Simulation summary

compound, space group, functional, remark, result, lab value
orthorhombic CrPO4, No. 65, r2SCAN+U, -, largest local moment 2.31 μ_B; saturation magnetic polarisation Js 0.00 T; FM stabilisation energy against the most favourable competing order -116 meV per magnetic atom, "CrPO4 (Cmcm): ordered moment 2.55 μB (for Cr, give or take 0.1, at 5 K, by neutron diffraction, on a powder)"
Zr7Cu10, Cmce, r2SCAN, -, largest local moment 0.12 μ_B; saturation magnetic polarisation Js 0.05 T; absolute value of the spin polarization at EF 1 %, -
monoclinic Ti3CuBi2Sr2O12, No. 5, r2SCAN, the magnetic order is undecided, largest local moment 0.68 μ_B; saturation magnetic polarisation Js 0.05 T; FM stabilisation energy against the most favourable competing order 0.0 meV per magnetic atom, -
rhombohedral MoNi3O6, No. 146, r2SCAN+U, -, largest local moment 1.65 μ_B; saturation magnetic polarisation Js 0.00 T; FM stabilisation energy against the most favourable competing order -8 meV per magnetic atom, -
monoclinic Al15Mn2C8, No. 13, r2SCAN, -, largest local moment 3.13 μ_B; saturation magnetic polarisation Js 0.00 T; absolute value of the spin polarization at EF 0.00 %; FM stabilisation energy against the most favourable competing order -62 meV per magnetic atom, -
spinel Ti2LiO4, -, r2SCAN, the magnetic order is undecided, largest local moment 0.20 μ_B; saturation magnetic polarisation Js 0.09 T; absolute value of the spin polarization at EF 23 %; FM stabilisation energy against the most favourable competing order 4 meV per magnetic atom, -
monoclinic Mn3WB4, No. 6, r2SCAN, -, largest local moment 2.54 μ_B; saturation magnetic polarisation Js 1.15 T; absolute value of the spin polarization at EF 9 %; FM stabilisation energy against the most favourable competing order 75 meV per magnetic atom, -
delta-TiH2, No. 225, r2SCAN, the magnetic order is undecided, largest local moment 0.14 μ_B; saturation magnetic polarisation Js 0.12 T; absolute value of the spin polarization at EF 11 %; FM stabilisation energy against the most favourable competing order 2 meV per magnetic atom, -